monoclinic ordered Sn<sub>0.5</sub>Si<sub>0.5</sub>O<sub>2</sub> (#5) by HSE06@PBE → calculated smallest direct gap 4.840 eV
hexagonal GeC (germanium carbide) (#187) by HSE06@PBE → calculated smallest direct gap 2.248 eV
orthorhombic Ta<sub>2</sub>O<sub>5</sub> (tantalum pentoxide) (#65), ε_[100] = +1.5%, uniaxial by DFT (PBE) → calculated smallest direct gap 2.732 eV; vs experiment: unstrained Ta2O5 (Amm2): band gap = 4.0 eV (powder, diffuse reflectance)
orthorhombic PbGeS<sub>2</sub> (#26) by HSE06@PBE → calculated smallest direct gap 1.782 eV
β-silicon tetrabromide, ε_[001] = -1.5%, uniaxial by hybrid DFT (HSE06) → calculated smallest direct gap 5.391 eV
orthorhombic ordered Ge<sub>0.5</sub>Si<sub>0.5</sub>O<sub>2</sub> (#65) by revPBE → calculated smallest direct gap 3.160 eV
AlB3N4 (Imm2) by DFT (PBE) → calculated smallest direct gap 2.772 eV
trigonal ordered GaSe<sub>0.625</sub>S<sub>0.375</sub> (#156), -4.5% (0001) biaxial strain by PBE+D3(BJ) → calculated smallest direct gap 1.914 eV
Hf3ZrO8 (Cmmm) by PBE0@PBE → calculated smallest direct gap 6.134 eV
KScSn2O6 (Amm2) by LAK → calculated smallest direct gap 2.644 eV
cubic BeY<sub>3</sub>PS<sub>4</sub> (#215), -4.5% (001) biaxial strain by PBE0@PBE → calculated smallest direct gap 2.989 eV
rhombohedral ordered In<sub>0.5</sub>Al<sub>0.5</sub>As<sub>0.5</sub>Sb<sub>0.5</sub> (#160) by PBE0 → calculated smallest direct gap 1.298 eV
Ge<sub>2</sub>CO<sub>2</sub>, two-dimensional structure by PBE0@PBE → calculated smallest direct gap 3.881 eV
tetragonal SrYGaO<sub>4</sub> (#107) by DFT (LDA) → calculated smallest direct gap 3.944 eV
orthorhombic Pb<sub>3</sub>SnZr<sub>2</sub>O<sub>9</sub> (#65) by HSE06@PBE → calculated smallest direct gap 3.716 eV
monoclinic ordered Ge<sub>0.25</sub>Si<sub>0.75</sub>O<sub>2</sub> (#10), (010)-plane biaxial strain: +2%, cell clamped out of plane by DFT (r2SCAN) → calculated smallest direct gap 4.229 eV
trigonal TiSi<sub>3</sub>C<sub>4</sub> (#156), -0.8% (0001) biaxial strain by GFN1-xTB (tight binding) → calculated smallest direct gap 0.446 eV
hexagonal Ga<sub>2</sub>AlAs<sub>3</sub> (#186) by RPBE+D3 → calculated smallest direct gap 0.658 eV
Al2PAs (Cm) by DFT (PBEsol) → calculated smallest direct gap 1.603 eV
wurtzite AlAs (P63mc) by GW (G₀W₀@PBE) → calculated smallest direct gap 2.519 eV; vs experiment: AlAs (phase not stated): smallest direct gap = 3.05 eV (4 K)
GeSSe, two-dimensional structure by hybrid DFT (HSE06) → calculated smallest direct gap 1.487 eV
SnSiC2 (P-4m2) by hybrid DFT (HSE06) → calculated smallest direct gap 2.823 eV
zinc-blende Si<sub>0.5</sub>Sn<sub>0.5</sub>, ε_[111] = -1%, uniaxial by GW (G₀W₀@PBE) → calculated smallest direct gap 0.924 eV
CuAgTa2O6 (R32) by DFT (PBE) → calculated smallest direct gap 0.845 eV
TeSi3O8 (C2) by HSE06@PBE → calculated smallest direct gap 5.338 eV
cubic Ag2O (Pn-3m) by r2SCAN+D3(BJ) → calculated smallest direct gap 0.241 eV; vs experiment: band gap = 1.2 eV (300 K)
CdI2-type silicon disulfide (#164) by DFT (LDA) → calculated smallest direct gap 1.835 eV
cubic barium zirconate (#221), +2.4% strain along the [111] axis, no transverse cell relaxation by GW (G₀W₀@LDA) → calculated smallest direct gap 5.004 eV; vs experiment: unstrained BaZrO3 (cubic perovskite, Pm-3m): smallest direct gap = 4.86 eV (UV-visible transmittance)
cubic lead fluoride by RPBE → calculated smallest direct gap 4.606 eV; vs experiment: band gap = 5.0 eV (cubic)
wurtzite beryllium sulfide (#186) by DFT (PBEsol) → calculated smallest direct gap 5.027 eV
cubic Sn<sub>3</sub>As<sub>4</sub> (#215) by DFT (LDA) → calculated smallest direct gap 0.671 eV
Y2InAlN4 (P2/m) by PBE0 → calculated smallest direct gap 3.409 eV